Simulation summary

InYTe2 in Cccm
functional: MACE-MPA-0 (machine-learned potential)
volume per atom: 31.6 Å^3/atom

Ta2O5 in Cmmm, started as Cmmm
functional: MACE-MPA-0 (machine-learned potential)
volume per atom: 14.2 Å^3/atom
lab value: Ta2O5 (Pmmm): volume = 12.73 Å³/atom (diffraction)

RuCuAl3 in I4mm
functional: DFT-LDA
volume per atom: 13.1 Å^3/atom

SnGe12Si in R3m
functional: r2SCAN meta-GGA
volume per atom: 23.5 Å^3/atom

HfTiV2Ge2 in Cmmm
functional: DFT (PBEsol)
volume per atom: 15.4 Å^3/atom

Fe3N in P-6m2
functional: DFT (PBEsol)
volume per atom: 9.0 Å^3/atom
lab value: Fe3N (P6322): volume = 10.58 Å³/atom (diffraction)

ZrHfSi2As2 in P4mm
functional: r2SCAN meta-GGA
volume per atom: 17.9 Å^3/atom

TaTiVMo5 in I4mm
functional: optPBE-vdW
volume per atom: 15.8 Å^3/atom

Ge3Bi2Te6 in R3m, +1.5% uniaxial strain along [11-20]
functional: rVV10
volume per atom: 32.6 Å^3/atom
lab value: unstrained Ge3Bi2Te6 (R3m): volume = 28.37 Å³/atom (diffraction)

Cu2Pt2Zr3Hf5 in Cm, at 4.5 GPa
functional: r2SCAN meta-GGA
volume per atom: 18.6 Å^3/atom

GeIrF6 in P3
functional: SevenNet-0 (machine-learned potential)
volume per atom: 13.5 Å^3/atom

GeSc2S4 in I-4m2
functional: DFT (PBEsol)
volume per atom: 19.9 Å^3/atom